r2SCAN+rVV10 predicts that 2H-copper scandium oxide has a volume of 12.6 A^3/atom. As measured, it has a volume of 12.78 Å³/atom (200 K, diffraction).

DFT-HSE06 gives tetragonal CuGaGe$_{2}$P$_{4}$ (I$\bar{4}$) a formation enthalpy of -0.25 eV per atom.

r2SCAN+rVV10 predicts that orthorhombic Cs$_{2}$Na$_{2}$ZrTe$_{4}$ (C222) has a wavenumber of the softest optical phonon of -9 cm⁻¹ and a maximum zone-center phonon frequency with LO-TO splitting of 248 cm⁻¹.

DFT-r2SCAN predicts that tetragonal Na$_{3}$Pd$_{4}$P (P4/mmm) has a calculated density of 4.74 g/cm3, an atomization energy per atom of 3.09 eV per atom and a DOS at E$_{F}$ of 0.239 per eV per atom.

DFT-HSE06 predicts that trigonal magnesium indium sulfide (P$\bar{3}$m1) has a theoretical minimum direct energy gap of 2.03 eV.

r2SCAN+rVV10 predicts that Cu2TeSe (P4mm) has a formation enthalpy of -0.11 eV per atom.

DFT-r2SCAN gives trigonal LaTiTaO$_{6}$ (P321) (remark: without LO-TO splitting) a top zone-centre optical mode of 806 cm⁻¹.

DFT-r2SCAN predicts that YSn2 (Cmcm) has a logarithmic moment ω$_{log}$ of the Eliashberg spectral function at the r2SCAN level of 11.3 meV, an intrinsic London penetration depth of 47 nm, a r2SCAN superconducting coherence length in the clean limit of 2262 nm and a λ⟨ω²⟩ (r2SCAN) of 74 meV².

DFT-r2SCAN predicts that rhombohedral Zn$_{7}$Al (R$\bar{3}$m) has a calculated density of 6.81 g/cm3, an atomization energy per atom of 1.69 eV per atom and a DOS at E$_{F}$ of 0.273 per eV per atom.

a calculation of effective masses (r2SCAN on HSE06's structure, without spin-orbit coupling) predicts that MgCdSn2O6 (R3) has a lowest hole effective mass in any crystal direction of 2.32 m0, a largest principal effective mass of holes of 4.05 m0, a separation ΔE between the top valence band and the next lower band at the hole band edge of 0.23 eV, a minimum CB to CB+1 separation ΔE$_{min}$ around the CBM of 3.71 eV and a smallest energy separation to the next band among states near the valence band maximum of 0.00 eV.

r2SCAN+rVV10 gives Cs4Br3Cl9 (Pm) a total magnetic moment per atom of 0.00 μB/atom.

r2SCAN+rVV10 gives RbN3 (P4/mmm) a total magnetic moment per atom of 0.00 μB/atom.

DFT-PBE gives Y3CH2Cl2 (P3m1) a total magnetic moment per atom of 0.04 μB/atom.

PBEsol with the coupling to phonons gives orthorhombic Li$_{2}$In (Cmcm) an electronic heat capacity coefficient γ$_{el}$ of 2.69 mJ/(mol K²).

r2SCAN+rVV10 gives LiVO3 (R3c) a calculated density of 3.78 g/cm3 and an atomization energy per atom of 5.57 eV per atom. In experiments on LiVO3 (C2/c), the density is 3.005 g/cm³ (single crystal, Archimedes).

PBE+D3 gives Ba2BiAs2 (Immm) a total magnetic moment per atom of 0.00 μB/atom.

DFT-HSE06 gives monoclinic GaAlSnO$_{5}$ (C2/m) a formation enthalpy of -2.18 eV per atom.

a learned potential, on a structure that the potential relaxed and DFT didn't gives orthorhombic Y$_{3}$PdH$_{5}$ (Pmmm) a volume after relaxation with a machine-learning interatomic potential instead of DFT of 12.53 A^3/atom, a formation energy from a machine-learning potential on its own relaxed structure without DFT relaxation of -0.742 eV per atom and a ΔE$_{MLIP}$ vs. competing phases (MLIP-relaxed, not DFT-relaxed) of 66 meV atom⁻¹.

PET-OMAD predicts that ScTl (Pm-3m) has an isochore slope dP/dT at room temperature computed with a machine-learned force field of 3.69 MPa/K.

DFT-r2SCAN predicts that rhombohedral La$_{2}$Zn$_{17}$ (R$\bar{3}$m) has a formation enthalpy of -0.30 eV per atom. Experiment gives it a formation enthalpy of -473.2 kJ/mol (powder, 298 K, solution calorimetry in liquid tin).

DFT-r2SCAN predicts that hexagonal Mg$_{2}$Os$_{3}$Si (P6$_{3}$/mmc) has a calculated density of 11.56 g/cm3, an atomization energy per atom of 5.45 eV per atom and a DOS at E$_{F}$ of 0.537 per eV per atom.

DFT-r2SCAN gives tetragonal Nb$_{4}$WTe$_{4}$ (I4/m) a total magnetic moment per atom of 0.00 μB/atom.

DFT-r2SCAN gives tetragonal BaPdBi$_{3}$ (I4mm) a formation enthalpy of -0.52 eV per atom.

r2SCAN+rVV10 gives trigonal LiSi$_{7}$S (P$\bar{3}$m1) an electron effective mass in the lightest direction of 0.25 m0, a m*$_{e}$ along the heaviest axis of 13.79 m0, an electron density-of-states effective mass of 2.11 m0, an energy of the next band above the CBM at the same k-point, relative to the CBM of 0.19 eV, a minimum CB to CB+1 separation ΔE$_{min}$ around the CBM of 0.14 eV and a magnitude of the exchange splitting of the conduction band edge of 0.00 eV.

DFT-r2SCAN predicts that tetragonal sodium hexafluorohafnate (P4$_{2}$/mnm) has a calculated density of 4.31 g/cm3, a formation energy with respect to competing phases of 13 meV atom⁻¹ and an atomization energy per atom of 5.18 eV per atom.

DFT-HSE06 gives cubic Cs$_{2}$RbYF$_{6}$ (Fm$\bar{3}$m) a formation enthalpy of -3.44 eV per atom.

r2SCAN+rVV10 predicts that H2O (Cmcm) has a calculated density of 1.45 g/cm3 and an atomization energy per atom of 3.51 eV per atom. Experiment gives H2O (hexagonal ice, P63/mmc) a density of 0.917 g/cm³. Experiment gives H2O (ice, P63/mmc) a cohesive energy of 977.22 kJ/mol (270 K, enthalpy of atomisation from thermochemical data).

r2SCAN+rVV10 predicts that tetragonal KAuTe$_{2}$ (P4/mbm) (remark: without LO-TO splitting) has a top zone-centre optical mode of 182 cm⁻¹.

r2SCAN+rVV10 gives monoclinic CsSbS$_{2}$ (C2/c) (gap: HSE06, wavelength: 589, thickness: 500) a theoretical Kane energy parameter of the lowest vertical band-to-band transition of 0.00 eV.

DFT-r2SCAN predicts that tetragonal YNiBN (P4/nmm) has a volume of 11.3 A^3/atom.

r2SCAN+rVV10 with independent particles and HSE06's gap, at 589 nm predicts that triclinic Hg$_{3}$Nb$_{2}$O$_{2}$F$_{8}$ (P1) has a birefringence Δn at 589 nm for a photon energy below the direct gap of 1.227 and an index of refraction at λ = 589 nm (if hν is below the direct bandgap) of 2.36.

r2SCAN+rVV10 predicts that MgCuSn3P5 (C2) has an electron effective mass m* of 0.10 m0.